## In2BaO4 (R-3m)
HSE06+D3 results
calculated band gap: 2.39 eV
observed: In2BaO4 (monoclinic, P21/c): band gap = 2.8 eV (powder, diffuse reflectance)

## In4BAs3Sb2 (R3m), +1.5% biaxial strain in the (11-20) plane, other dimensions held
PBEsol results
calculated band gap: 0.00 eV

## LaBiGeN2O2 (P3m1)
PBEsol+SOC results
calculated band gap: 1.14 eV

## C18H24N2O4 (P-1), at 2 GPa
r²SCAN0 results
calculated band gap: 2.38 eV